DFT results

We ran GGA-PBEsol on Al2 Ta1 Ti1 (space group Amm2) (-1% biaxial strain in the (010) plane) and found that its DOS near E_F (about ±0.4 eV) is 0.639 states/eV per atom, its ΔE vs. the undeformed cell is 3.335 meV per atom and its average in-plane stress (tensile positive) is -3.136 GPa. When Ge1 Si7 Ta1 W3 (space group Imm2) is calculated with GGA-PBE, the DOS near E_F (about ±0.4 eV) is 0.242 states/eV per atom. When C2 Nb1 Ta1 (space group P-6) (+2.4% biaxial strain in the (0001) plane, other dimensions held) is calculated with GGA-PBEsol, the DOS near E_F (about ±0.4 eV) is 0.558 states/eV per atom, the ΔE vs. the undeformed cell is 22.91 meV per atom and the average in-plane stress (tensile positive) is 12.16 GPa. When Mo2Ni3P (space group P63/mmc) is calculated with r²SCAN, the DOS near E_F (about ±0.4 eV) is 0.805 states/eV per atom. When Al1 N6 Sc4 Y1 (space group P4mm) (+2% biaxial strain in the (001) plane) is calculated with GGA-PBEsol (remark: doubtful: the average over energy may be far from the value at the Fermi level itself, and can even change the other way), the DOS near E_F (about ±0.4 eV) is 0.033 states/eV per atom. We ran GGA-PBE on Nb2 S5 Se2 Te1 W2 (space group Pm) (+1.12% shear strain between [010] and [100]) and found that its DOS near E_F (about ±0.4 eV) is 0.339 states/eV per atom. When GaSiGe2 (space group P-1) is calculated with PBE+D3(BJ) (remark: doubtful), the DOS near E_F (about ±0.4 eV) is 0.336 states/eV per atom. When O8 Ti1 V3 (space group P2/m) is calculated with r²SCAN, the DOS near E_F (about ±0.4 eV) is 0.399 states/eV per atom, the spin polarisation in the vicinity of the Fermi level is 99.65 % and the maximum local spin moment is 1.305 μ_B. We ran GGA-PBEsol on Ag2 Ba3 (space group R-3) and found that its DOS near E_F (about ±0.4 eV) is 0.909 states/eV per atom. We ran GGA-PBEsol on C3 Nb2 Ta1 (space group C2/m) (C2/m order with 39% unlike pairs) and found that its DOS near E_F (about ±0.4 eV) is 0.435 states/eV per atom and its E − E(C2/m order, 44% unlike pairs) is 0.216 meV per atom. When Li8 O6 W1 (space group R-3) is calculated with GGA-PBE (remark: doubtful), the DOS near E_F (about ±0.4 eV) is 0.448 states/eV per atom. We ran LDA on B3 Fe2 W1 (space group Amm2) and found that its DOS near E_F (about ±0.4 eV) is 0.754 states/eV per atom, its spin polarisation in the vicinity of the Fermi level is -30.50 % and its maximum local spin moment is 1.323 μ_B. We ran GGA-PBEsol on C1 Hf1 N2 Ti2 (space group P3m1) and found that its DOS near E_F (about ±0.4 eV) is 0.339 states/eV per atom. We ran GGA-PBEsol on TiZr2MoB8 (space group Pmmm) and found that its DOS near E_F (about ±0.4 eV) is 0.252 states/eV per atom. We ran GGA-PBEsol on Al1 C2 W3 (space group P63/mmc) and found that its DOS near E_F (about ±0.4 eV) is 0.655 states/eV per atom, its Hill shear modulus is 108.5 GPa, its aggregate Young's modulus Y (VRH) is 285.0 GPa, its stiffness matrix element C11 is 395.7 GPa, its stiffness matrix element C12 is 171.0 GPa and its stiffness matrix element C13 is 188.9 GPa. We ran GGA-PBEsol on C14 Laves phase TiFe2 (space group P63/mmc) (+1% biaxial strain in the (11-20) plane) and found that its DOS near E_F (about ±0.4 eV) is 1.306 states/eV per atom, its spin polarisation in the vicinity of the Fermi level is -9.02 %, its maximum local spin moment is 0.949 μ_B, its ΔE vs. the undeformed cell is 2.252 meV per atom and its average in-plane stress (tensile positive) is 3.361 GPa. As measured, TiFe2 (P63/mmc) has an ordered moment of 1.4 μB (for Fe, the largest, on the 6h site, at 4 K). We ran revPBE+D3(BJ) on Ba5Bi3 (space group P63/mcm) (remark: doubtful) and found that its DOS near E_F (about ±0.4 eV) is 0.438 states/eV per atom. We ran LDA on Mo2 Nb1 S8 W1 (space group Cm) (+2.4% uniaxial strain along [010]) (remark: doubtful: the average over energy may be far from the value at the Fermi level itself, and can even change the other way) and found that its DOS near E_F (about ±0.4 eV) is 0.230 states/eV per atom. We ran r²SCAN on Al10 Ba10 Bi1 In1 (space group Pmm2) (+2.4% biaxial strain in the (001) plane) and found that its DOS near E_F (about ±0.4 eV) is 0.455 states/eV per atom, its ΔE vs. the undeformed cell is 7.836 meV per atom and its average in-plane stress (tensile positive) is 1.500 GPa. When C4 Ge4 Nb1 Si7 (space group P3m1) is calculated with LDA, the DOS near E_F (about ±0.4 eV) is 0.298 states/eV per atom. When N6 Nb5 Ta1 (space group R32) is calculated with GGA-PBE, the DOS near E_F (about ±0.4 eV) is 0.116 states/eV per atom. When C1 Si1 (space group Pmm2) (+4.5% biaxial strain in the (100) plane, other dimensions held) is calculated with GFN1-xTB (tight binding), the DOS near E_F (about ±0.4 eV) is 0.292 states/eV per atom, the ΔE vs. the undeformed cell is 50.17 meV per atom and the average in-plane stress (tensile positive) is 13.22 GPa. We ran WC on C8 Ge7 Si1 (space group P3m1) and found that its DOS near E_F (about ±0.4 eV) is 0.171 states/eV per atom. When ZrV5CN5 (space group P3m1) (+2% biaxial strain in the (0001) plane, other dimensions held) is calculated with r²SCAN, the DOS near E_F (about ±0.4 eV) is 0.451 states/eV per atom and the average in-plane stress (tensile positive) is 13.44 GPa. When Co4 Ge1 Si3 (space group Pmc21) is calculated with GGA-PBEsol, the DOS near E_F (about ±0.4 eV) is 0.580 states/eV per atom. When S6 Ta1 Te2 W3 (space group P-6m2) is calculated with LDA, the DOS near E_F (about ±0.4 eV) is 0.213 states/eV per atom. We ran GGA-PBE on Mo1 Te8 V2 W1 (space group P3m1) (-1% biaxial strain in the (0001) plane) and found that its DOS near E_F (about ±0.4 eV) is 0.294 states/eV per atom, its spin polarisation in the vicinity of the Fermi level is -19.15 % and its maximum local spin moment is 1.223 μ_B. When I1 Mg1 P1 V1 (space group P4/mmm) is calculated with revPBE (remark: doubtful), the DOS near E_F (about ±0.4 eV) is 0.619 states/eV per atom. When Co6 Pb3 Si3 Ti1 (space group P3m1) is calculated with AM05, the DOS near E_F (about ±0.4 eV) is 1.021 states/eV per atom. We ran LDA on Hf1 Nb1 O8 Ti2 (space group Pmmm) and found that its DOS near E_F (about ±0.4 eV) is 0.406 states/eV per atom. We ran AM05 on Co3 Ni1 Si8 (space group Pm-3m) (at 8 GPa) and found that its DOS near E_F (about ±0.4 eV) is 0.278 states/eV per atom. When Pt4 S4 Se3 Te1 (space group P3m1) is calculated with LDA, the DOS near E_F (about ±0.4 eV) is 0.541 states/eV per atom.